First-principles data

Rb2PdS2 (space group Immm, #71); DFT (r2SCAN); atomic volume: 26 A^3/atom
ZrTiAu8 (space group P4/m, #83); DFT (r2SCAN); atomic volume: 17 A^3/atom
L12 MnNi3 (space group Pm-3m, #221); PET-OMat-S (machine-learned potential); atomic volume: 11 A^3/atom; vs expt.: volume = 11.60 Å³/atom (diffraction)
IrGe2 (space group Pnnm); DFT (r2SCAN); atomic volume: 17 A^3/atom
TiZr (space group I4/mmm); hybrid DFT (HSE06); atomic volume: 20 A^3/atom
HfZrC (space group P3m1); DFT-PBEsol; atomic volume: 16 A^3/atom
LuGaAl2O6 (space group R3m, #160); AM05; atomic volume: 11 A^3/atom
Y3Sc3RhSi2 (space group P-62m, #189); DFT-PBEsol; atomic volume: 22 A^3/atom
Ca2FeO3 (space group P-3m1); SevenNet-0 (machine-learned potential); atomic volume: 13 A^3/atom
zinc-blende CdTe (space group F-43m), at 1 GPa; DFT (LDA); atomic volume: 32 A^3/atom; vs expt.: CdTe (F-43m) at ambient pressure: volume = 34.01 Å³/atom (diffraction)
SrZn5 (space group P6/mmm, #191); hybrid DFT (HSE06); atomic volume: 19 A^3/atom; vs expt.: SrZn5 (Pnma): volume = 19.59 Å³/atom (diffraction)
B4AsP3 (space group P6_3mc, #186); DFT-PBEsol; atomic volume: 12 A^3/atom
Cd3Sn3Se2Te4 (space group C2/m, #12); DFT-PBEsol; atomic volume: 27 A^3/atom
Hf3TiCN3 (space group Immm, #71); DFT (r2SCAN); atomic volume: 11 A^3/atom
Bi2STeI2 (space group P3m1); DFT (LDA); atomic volume: 34 A^3/atom
Ta4CuNiAl4 (space group Amm2, #38); PET-OMat-S (machine-learned potential); atomic volume: 15 A^3/atom
TaW5Li4 (space group Cmmm, #65); DFT (LDA); atomic volume: 15 A^3/atom
Mg2Be3STe4 (space group R3m); r2SCAN+SOC; atomic volume: 25 A^3/atom
stannite Ag2CdSnS4; MACE-MPA-0 (machine-learned potential); atomic volume: 25 A^3/atom
TiSi3C4 (space group P-4m2, #115); mBEEF; atomic volume: 11 A^3/atom
AgAlO2 (space group Pna21); DFT (LDA); atomic volume: 12 A^3/atom; vs expt.: volume = 12.73 Å³/atom (diffraction)
CaSbO2Cl (space group P2_1/m, #11), +2% equibiaxial strain in (001); PBEsol+D3(BJ); atomic volume: 18 A^3/atom
La4Au2Zn3Ag3 (space group Fmm2, #42); DFT-PBEsol; atomic volume: 23 A^3/atom
Sn5SSe3Te (space group R3m, #160); DFT-PBEsol; atomic volume: 27 A^3/atom